With WC, we obtain for B2 MgAg in Pm-3m a DOS near E_F (about ±0.2 eV) of 0.278 states/eV per atom, an average band velocity magnitude at E_F of 12.86 10⁵ m/s, a free-carrier plasma energy averaged over all directions of 8.559 eV and a directionally averaged resistivity–mean free path product of 9.135 10⁻¹⁶ Ω m².
With GGA-PBE, we obtain for beta-W-type Nb3In a DOS near E_F (about ±0.2 eV) of 1.607 states/eV per atom.
Calculations on B11 ZrAg (under uniaxial strain of +3.6% in the [110] direction) with LDA (VWN) yield a DOS near E_F (about ±0.2 eV) of 0.576 states/eV per atom and an average band velocity magnitude at E_F of 4.599 10⁵ m/s.
Calculations on NiCuAl3 in P3m1 with DFT-LDA yield a DOS near E_F (about ±0.2 eV) of 0.194 states/eV per atom.
With WC, we obtain for AgAuSn2 in P-3m1 a DOS near E_F (about ±0.2 eV) of 0.354 states/eV per atom and an average band velocity magnitude at E_F of 10.50 10⁵ m/s.
With GGA-PBE, we obtain for AgSn3 in P-3m1 a DOS near E_F (about ±0.2 eV) of 0.494 states/eV per atom and an average band velocity magnitude at E_F of 9.272 10⁵ m/s.
Calculations on HfZrCSi in P4/mmm with r²SCAN yield a DOS near E_F (about ±0.2 eV) of 0.154 states/eV per atom, an average band velocity magnitude at E_F of 4.994 10⁵ m/s, a Hill shear modulus of 98.59 GPa, an E_VRH of 244.5 GPa, an elastic stiffness c11 of 287.9 GPa and an elastic stiffness c12 of 124.1 GPa.
Measurements on unstrained Cu (Fm-3m) find a plasma energy of 8.7 eV (Drude fit with constant interband permittivity), a plasma energy of 8.8 eV (by fitting optical data) and a plasma energy of 8.9 eV. Calculations on fcc copper (under uniaxial strain of +3% in the [111] direction) with r²SCAN yield a DOS near E_F (about ±0.2 eV) of 0.286 states/eV per atom, an average band velocity magnitude at E_F of 11.38 10⁵ m/s, a free-carrier plasma energy averaged over all directions of 9.188 eV, a Drude ħω_p (ab-plane component) of 9.207 eV, a ħω_p,c of 9.150 eV and a directionally averaged resistivity–mean free path product of 6.665 10⁻¹⁶ Ω m².